{"formula": "zinc-blende SnC", "case": "[110] axis strained uniaxially by -1.6%", "xc": "BLYP", "volume [Å³ per atom]": 17.6}
{"formula": "rhombohedral Al2O3", "sg": "R3m, #160", "xc": "CHGNet 0.3.0 (machine-learned potential)", "volume [Å³ per atom]": 9.3, "lab value": "Al2O3 (R-3c): volume 8.48 Å³/atom (diffraction)"}
{"formula": "ZrPdSn", "sg": "F-43m", "xc": "PBEsol", "volume [Å³ per atom]": 20.9, "lab value": "volume 21.05 Å³/atom (diffraction)"}
{"formula": "orthorhombic InAgSeS", "sg": "I212121, #24", "case": "+2% (010) biaxial strain", "xc": "PBE", "volume [Å³ per atom]": 27.3}
{"formula": "orthorhombic AuTe2I", "sg": "Pmma, #51", "xc": "PET-MAD-S 1.6 (machine-learned potential)", "volume [Å³ per atom]": 31.8, "lab value": "volume 30.24 Å³/atom (diffraction)"}
{"formula": "hexagonal FeReAs", "sg": "P-62m, #189", "xc": "r²SCAN", "remark": "doubtful", "volume [Å³ per atom]": 13.1}
{"formula": "Cu2Ag5In3", "sg": "Pm", "case": "-1.5% biaxial strain in the (001) plane", "xc": "PBE", "volume [Å³ per atom]": 18.9}
{"formula": "orthorhombic NbTi5", "sg": "Pmmm, #47", "case": "-1.2% (010) biaxial strain", "xc": "PET-MAD-S 1.6 (machine-learned potential)", "remark": "doubtful: it relaxed to a cell whose proportions differ from the given one's by over 8%", "volume [Å³ per atom]": 17.5}
{"formula": "trigonal InCu2ScO4", "sg": "P-3m1, #164", "xc": "MACE-MPA-0 (machine-learned potential)", "volume [Å³ per atom]": 13.7}
{"formula": "monoclinic WNb3O8", "sg": "C2/m, #12", "case": "-1.5% (001) biaxial strain", "xc": "PET-OMat-S (machine-learned potential)", "volume [Å³ per atom]": 12.2}
{"formula": "tetragonal AlYScN3", "sg": "I4mm, #107", "xc": "PBEsol", "volume [Å³ per atom]": 11.6}
{"formula": "monoclinic GeSiN2O", "sg": "Cm, #8", "xc": "CHGNet 0.3.0 (machine-learned potential)", "volume [Å³ per atom]": 13.1}